Calculated properties

Q: What does DFT-r2SCAN give for the (100) face of SrLaNiO₄ [I4mm] (9.5 Å thick layer)?
A: The WF is 3.78 eV.

Q: What does DFT-HSE06 give for Lu substituting for Y in Y2C3N6 [C2/m] (1 in 8) (remark: doubtful: the cell isn't fully relaxed)?
A: The theoretical widest band gap in the vicinity of the Fermi level is 3.607 eV and the theoretical energy separation between the highest filled and lowest empty states is 3.607 eV.

Q: What does DFT-HSE06 give for a Pb-for-Sn substitution (Pb_Sn) in Ag₇Sn [Fm3̄m] (on 1 of 4 sublattice sites)?
A: The substitution energy E_sub is 0.41 eV.

Q: What does HISS give for Ca₄Pb₆As₆O₂₄BrCl [P3̄] (remark: doubtful)?
A: The hole effective mass (harmonic mean over directions) is 2.443 m_0.

Q: What does DFT-HSE06 give for the (112̄0) face of CsYSnCl₆ [P312] (7.2 Å thick layer)?
A: The ionization energy is 7.31 eV.

Task: estimate the r²SCAN+rVV10 result for a neutral Ni antisite on the Sb site (Ni_Sb) (4-fold site) in La₂IrNi₄Sb₃ [P4̄m2] (30-atom simulation cell, with respect to the elemental phases) (remark: doubtful: it includes the strain energy of another functional's geometry).
Answer: formation energy 1.62 eV

Task: estimate the mBEEF result for a Ga-for-B substitution (Ga_B) (9-fold site) in HfNb₂B₄ [Immm] (on 1 of 20 sublattice sites).
Answer: density of states within about 0.4 eV of the Fermi energy 0.180 states/eV per atom

Q: What does DFT-HSE06 give for the (112̄0) face of Sr₂TeBr₂ [P3̄m1] (7.1 Å thick layer)?
A: The surface energy γ is 0.42 J m⁻².

Q: What does DFT-PBEsol give for the (101̄1) face of YMn₆Ge₆ [P6/mmm] (7.7 Å thick layer)?
A: The density of states within about 0.2 eV of the Fermi energy is 0.626 states/eV per atom, the near-EF spin polarization is -4.17 % and the largest local magnetic moment (spin contribution) is 3.005 μB.

Task: estimate the DFT-PBEsol result for Zn₂SnSeS₃ [Cm].
Answer: hole effective mass (harmonic mean over directions) 0.363 m_0, 50th-percentile optical transition energy 5.120 eV and E_mix (ref. Zn₂SnSe₄ and Zn₂SnS₄, both P4̄2m) 2.642 meV/atom

Q: What does DFT-PBEsol give for a (110)-oriented film of Pt₃Ag₇ (roughly 9 Å in thickness, a {111} face of the cubic parent, outermost silver substituted with mercury) (remark: doubtful)?
A: The density of states within about 0.2 eV of the Fermi energy is 0.513 states/eV per atom.

Q: What does DFT-PBEsol give for the (010) face of Fe₅PtPdNi₃ [Amm2] (5.4 Å thick layer) (remark: doubtful)?
A: The near-EF spin polarization is -66.02 %.

Q: What does DFT-PBEsol give for PdPt₅Ge₃ [Amm2]?
A: The V/N is 15.2 Å³ per atom.

Task: estimate the mBJ result for the neutral Li interstitial (Liᵢ) in half-Heusler NbIrGe (periodic cell with 24 atoms) (remark: doubtful: the moment doesn't fit the electron count, so bands are partly filled on this k-mesh).
Answer: theoretical widest band gap in the vicinity of the Fermi level 0.722 eV and theoretical energy separation between the highest filled and lowest empty states 0.000 eV

Q: What does DFT-PBEsol give for CsKUBr₆ [F4̄3m] (remark: doubtful)?
A: The density of states within about 0.4 eV of the Fermi energy is 0.834 states/eV per atom and the near-EF spin polarization is 99.75 %.

Task: estimate the vdW-DF2 result for AlGa₃S₆ [Cm].
Answer: formation enthalpy -0.89 eV atom⁻¹

Q: What does DFT-PBEsol give for BaIrPtS₅O [P1]?
A: The theoretical bandgap is 0.00 eV.

Task: estimate the DFT-PBEsol result for a neutral vacant Se site (Va_Se) in a sheet of HfVS₂Se₂ (36-atom simulation cell, with respect to the elemental phases).
Answer: formation energy 0.86 eV

Q: What does DFT (LDA) give for a neutral Si antisite on the Co site (Si_Co) (next to 8 Si) in MoCo₃Si₅ [I4̄m2] (36-atom simulation cell, with respect to the elemental phases) (remark: doubtful: it includes the strain energy of another functional's geometry)?
A: The formation energy is 2.33 eV.

Task: estimate the DFT-PBEsol result for the (110) face of WCrFeAl [F4̄3m] (6.2 Å thick layer).
Answer: surface energy γ 2.72 J m⁻²

Q: What does DFT (LDA) give for the (001) face of Sc₂InN₃ [Cmcm] (6.8 Å thick layer)?
A: The theoretical min. direct gap is 1.530 eV.

Q: What does GW (G₀W₀@r²SCAN) give for a nanosheet of GeBiTe₃ [P3̄1m] (1L)?
A: The theoretical min. direct gap is 2.509 eV.

Task: estimate the DFT-HSE06 result for a (101)-oriented film of Sr₂Sb₂Te (approximately 12 Å thick, indexed in the unit cell of the ordered structure) (remark: doubtful).
Answer: conduction band minimum below the vacuum level 2.34 eV

Q: What does DFT-r2SCAN give for a neutral vacant Pd site (Va_Pd) in Pt₆PdSn [P4/mmm] (32-atom simulation cell, with respect to the elemental phases)?
A: The formation energy is 0.89 eV.

Q: What does GW (G₀W₀@r²SCAN) give for an As-for-Ta substitution (As_Ta) (site 2 of 2) in bismuth tantalate (BiTaO₄) [P1̄] (doped with 25% arsenic)?
A: The theoretical widest band gap in the vicinity of the Fermi level is 4.428 eV and the theoretical energy separation between the highest filled and lowest empty states is 4.428 eV.
As measured, undoped BiTaO4 (P-1) has a band gap of 2.77 eV (powder, UV-visible diffuse reflectance).

Task: estimate the SevenNet-0 (machine-learned potential) result for Sc₃AlGe₂Se₂ [I4/mmm].
Answer: V/N 20.7 Å³ per atom

Q: What does PET-OMat-S (machine-learned potential) give for a C-for-As substitution (C_As) (site 3 of 3) in Ga₂AlAs₃ [Cc] (on 1 of 24 sublattice sites)?
A: The substitution energy E_sub is 2.09 eV.

Task: estimate the DFT-HSE06 result for an Ag-for-Rh substitution (Ag_Rh) (14-fold site) in Y₂Rh₅As₂ [P4/mmm] (on 1 of 20 sublattice sites).
Answer: density of states within about 0.4 eV of the Fermi energy 0.302 states/eV per atom

Task: estimate the PET-MAD-S 1.6+D3(BJ) (machine-learned potential) result for Cs4KAu5 [P4/mmm].
Answer: elastic modulus C44 11.35 GPa, polycrystalline Poisson's ratio ν (Hill average) 0.246, vL (polycrystal) 1.854 km/s, isotropic aggregate VS 1.076 km/s and Debye temperature derived from elastic moduli 108.7 K

Task: estimate the DFT-PBEsol result for a neutral B vacancy in AlBN2 [P3m1] (36-atom cell, from the pure elements) (remark: doubtful).
Answer: formation energy 6.59 eV

Q: What does PET-OMAD-S (machine-learned potential) give for GaB3N3P [P3m1]?
A: The elastic modulus C44 is 145.3 GPa, the polycrystalline Poisson's ratio ν (Hill average) is 0.237, the empirical Vickers hardness estimate is 22.36 GPa, the vL (polycrystal) is 10.09 km/s, the isotropic aggregate VS is 5.925 km/s and the Debye temperature derived from elastic moduli is 953.7 K.

Task: estimate the DFT-HSE06 result for a neutral Si interstitial in Zr2PdSi2 [P4/mbm] (40-atom cell).
Answer: density of states within about 0.4 eV of the Fermi energy 0.255 states/eV per atom